First-principles data

* ZnMoO4 (P2/c, no. 13): HSE unit-cell parameter a 4.700 Å, b 5.781 Å, cell length c 4.854 Å, density 5.674 g/cm³, mean nearest-neighbor separation 1.837 Å, angle β between the conventional lattice vectors a and c 90.53 degrees [experiment: a = 4.699, b = 5.749, c = 4.904 Å (powder X-ray diffraction, on the paper's own axes); ZnMoO4 (P-1): density = 4.34 g/cm³]
* CdZn3Sn2O8 (R-3m, no. 166): r²SCAN unit-cell parameter a 6.215 Å, cell length c 15.20 Å, density 6.603 g/cm³, mean nearest-neighbor separation 2.023 Å
* θ-MnN (I4/mmm), -3% uniaxial strain along [110]: r²SCAN unit-cell parameter a 2.953 Å, cell length c 4.159 Å, density 6.317 g/cm³, mean nearest-neighbor separation 2.041 Å, shortest N nearest-neighbour distance 2.041 Å, longest N–X distance (X = first-shell neighbor) 2.134 Å [experiment: unstrained MnN (I4/mmm): a = 2.994, c = 4.175 Å (synchrotron powder X-ray diffraction)]
* Nb4InGaC2 (P-6m2, no. 187): r²SCAN unit-cell parameter a 3.161 Å, cell length c 13.98 Å, density 7.960 g/cm³, mean nearest-neighbor separation 2.372 Å
* LiCa2PSe (P4/mmm, no. 123), (001) in-plane biaxial strain of -3%: r²SCAN unit-cell parameter a 5.251 Å, cell length c 4.480 Å, density 2.648 g/cm³, mean nearest-neighbor separation 2.637 Å, shortest Ca nearest-neighbour distance 2.626 Å, longest Ca–X distance (X = first-shell neighbor) 2.626 Å
* hexagonal La2O3 (P-3m1), -0.75% uniaxial strain along [1-100]: r²SCAN unit-cell parameter a 3.918 Å, cell length c 6.138 Å, density 6.591 g/cm³, mean nearest-neighbor separation 2.430 Å, shortest O nearest-neighbour distance 2.363 Å, longest O–X distance (X = first-shell neighbor) 2.741 Å [experiment: unstrained La2O3 (P-3m1): density = 6.51 g/cm³ (theoretical full density); unstrained La2O3 (hexagonal A-type, P-3m1): a = 3.938, c = 6.128 Å]
* In3AlP3Sb (Pmm2, no. 25), (100) in-plane biaxial strain of +1%: HSE unit-cell parameter a 4.199 Å, b 8.463 Å, cell length c 6.026 Å, density 4.545 g/cm³, mean nearest-neighbor separation 2.513 Å, shortest In nearest-neighbour distance 2.550 Å
* MgHgZn2Te4 (P3m1), -1% biaxial strain in the (0001) plane: HSE unit-cell parameter a 4.420 Å, cell length c 14.81 Å, density 5.739 g/cm³, mean nearest-neighbor separation 2.698 Å, shortest Te nearest-neighbour distance 2.662 Å, longest Te–X distance (X = first-shell neighbor) 2.811 Å